Simulation summary

Co5Pt2Cu [P3m1], +1.5% biaxial strain in the (0001) plane; r²SCAN; net spin moment: 1.22 μ_B/atom
PbSrZrSnO6 [#123], P = 7.5 GPa; GGA-PBEsol; computed E_g: 2.48 eV
cristobalite-type BAsO4 [I-4], +3% biaxial strain in the (001) plane; HSE06@PBE; computed lowest direct bandgap: 6.639 eV
Ag5PS4Cl2 [#38], under biaxial strain of +1.6% in the (010) plane, other dimensions fixed; GGA-PBE (remark: without LO-TO splitting); maximum zone-center phonon frequency (no LO-TO splitting): 474 cm⁻¹
PbGe2C [#156], P = 0.5 GPa; DFT-LDA; computed E_g: 0.00 eV
GeSnO3 [#221]; GGA-PBEsol; ρ: 6.214 g/cm3; average nearest-neighbour interatomic distance: 2.165 Å; lattice constant a: 3.999 Å; avg. NN distance at the Sn site (6 neighbors): 2.000 Å
MgZnPI, sheet, +2% uniaxial strain in its plane, at right angles to a shortest lattice vector; DFT-LDA (remark: doubtful); E_vac − E_CBM: 2.49 eV
Ca2Ta2O7 [#227]; MACE-MPA-0 (machine-learned potential); ΔE_f: -3.21 eV/atom
In2Mn2N3Cl3 [#187]; HSE; net spin moment: 0.73 μ_B/atom
LiAgNiTe2 [#12]; PET-OMat-S (machine-learned potential); ΔE_f: -0.08 eV/atom
TaTe4 [#124], -1.2% (001) biaxial strain; GGA-PBE; softest optical mode frequency at q = 0 (negative if unstable): 56.24 cm⁻¹
double perovskite Sr2AlSbO6, P = 10 GPa; GGA-PBE; average electron effective mass: 0.32 m_0
antiperovskite Y3InC, -2.4% (110) biaxial strain; GGA-PBEsol (remark: without LO-TO splitting); maximum zone-center phonon frequency (no LO-TO splitting): 378 cm⁻¹
ordered Cd0.25Zn0.75Se [#156]; HSE06@PBE; computed E_g: 1.83 eV; vs experiment: Cd0.25Zn0.75Se (alloy, F-43m): band gap = 2.46 eV (film, 15 K, photoluminescence)
double perovskite MgLa2TiO6; GGA-PBEsol; cell volume per atom: 12.0 Å^3/atom; vs experiment: volume = 12.10 Å³/atom (diffraction)
ordered Ge0.75Si0.25 [#164]; GFN1-xTB (tight binding); cell volume per atom: 23.7 Å^3/atom